r2SCAN+rVV10 predicts that silicon dissolved at low concentration in cubic Eu3InO [Pm-3m] (remark: it replaces In; with a chemical potential of -1.59 eV for the replaced atom) has a heat of solution from its element of -1.66 eV.

r2SCAN+rVV10 predicts that Th8Tc3Te4S [R-3m] has a states at Fermi level with spin-orbit coupling of 0.65 per eV per atom.

DFT-HSE06 predicts that V_Bi in monoclinic Ba2Bi2O5 [P21/c] has a transition level above valence band (0/-1) of 1.22 eV, a transition level below conduction band (0/-1) of 1.78 eV, a transition level above valence band (-1/-3) of 1.31 eV and a transition level below conduction band (-1/-3) of 1.69 eV.

DFT-r2SCAN gives cubic antiperovskite Ca3PN a volume of 20.8 Å³ per atom. As measured, Ca3PN (Pm-3m) has a volume of 21.16 Å³/atom (diffraction).

DFT-r2SCAN predicts that the (100) face of D8m pentavanadium trisilicide (top layer V, then Si) has a tensile surface stress averaged over directions of 3.1 N/m.

DFT-r2SCAN predicts that the (001) face of orthorhombic SrSn [Cmcm] (top layer a half layer of SrSn, then SrSn) has a surface energy of 0.68 J/m².

DFT-HSE06 predicts that the (211) face of cubic yttrium oxyfluoride [F-43m] (top layer a half layer of YOF, then YOF, from the bulk band edges) has an ionization energy of 7.44 eV.

DFT-r2SCAN gives the (110) surface of Ag2TiO3 [C2/c] (ending in half a plane of Ag over O) a surface energy of 0.76 J/m².

DFT-r2SCAN gives the (110) surface of Ru3Sn7 [Im-3m] (ending in half a plane of Sn over Ru) a work function of 4.32 eV.

DFT-HSE06 predicts that the (0001) face of rhombohedral thorium(IV) nitride [R-3m] (top layer N, then Th, from the bulk band edges) has an electron affinity of 2.47 eV.

r2SCAN+rVV10 gives rhombohedral CrGeSe3 [R-3] a magnetic moment of 0.60 μB per atom.

DFT-r2SCAN gives V_Ba[0] in orthorhombic ordered Ba0.25Sr0.75O [Cmmm] (under barium-rich conditions) a formation energy of 7.20 eV.